First-principles data

With DFT-PBEsol, we obtain for orthorhombic In2Rh in No. 70 a DOS within ~0.4 eV of E_F of 0.495 states/eV per atom.

With AM05, we obtain for trigonal Sn2InAuCu in No. 156 a formation energy of 0.07 eV per atom.

Calculations on monoclinic TaLaBa2O6 in No. 12 (-0.5% uniaxial strain along [100]) with mBJ yield a calculated E_g^dir of 4.989 eV.

With LAK, we obtain for rhombohedral SnBi2SrO6 in No. 146 (-2.4% biaxial strain in the (10-10) plane) an electron band mass of 0.65 m₀.

Calculations on orthorhombic Ni5PdCo3Fe3 in No. 25 with EAM (force field) yield a compression modulus of 156 GPa.

Calculations on monoclinic AlScHgSe2Te2 in No. 5 with DFT-HSE06 yield a formation energy of -0.85 eV per atom.

With DFT (LDA), we obtain for trigonal Mo3ZrS2Te6 in No. 156 a DOS within ~0.4 eV of E_F of 0.393 states/eV per atom.

With r2SCAN+rVV10, we obtain for monoclinic GeBiSbSe4 in No. 8 a calculated bandgap energy of 0.27 eV.

Calculations on RbLi2BrCl2 in Immm (+1.6% uniaxial strain along [010]) with DFT-r2SCAN (remark: doubtful) yield a hole effective mass m_h* harmonically averaged over directions of 1.537 m₀.

Calculations on CrCu2ZnN in P4/mmm with DFT (LDA) (remark: doubtful: it includes the strain energy of another functional's geometry) yield a formation energy of -0.04 eV per atom.

With DFT-HSE06, we obtain for rhombohedral ordered ZnS0.5Te0.5 in No. 160 a calculated E_g^dir of 1.264 eV.

Calculations on orthorhombic indium(III) tungstate in No. 60 with DFT-r2SCAN yield a length of lattice vector a of 13.42 angstrom, a lattice parameter b of 9.701 angstrom, a c lattice constant of 9.798 angstrom, a mass per unit volume of 5.066 g/cm3 and a mean nearest-neighbor separation of 1.812 angstrom. In the lab, it shows a = 13.382, b = 9.614, c = 9.713 Å (diffraction, on the paper's own axes).

Calculations on tetragonal NbHf2Ge2 in No. 127 with DFT-HSE06 yield a calculated bandgap energy of 0.00 eV.

Calculations on orthorhombic ordered Ta0.75Nb0.25 in No. 63 with PET-OMat-S (machine-learned potential) yield a formation energy of 0.00 eV per atom.

Calculations on monoclinic Sn2CdZnCu4S8 in No. 5 (-2% biaxial strain in the (001) plane) with DFT (LDA) yield a calculated bandgap energy of 0.33 eV.

With DFT-HSE06, we obtain for β-Y2NCl3 in No. 12 a calculated bandgap energy of 3.11 eV.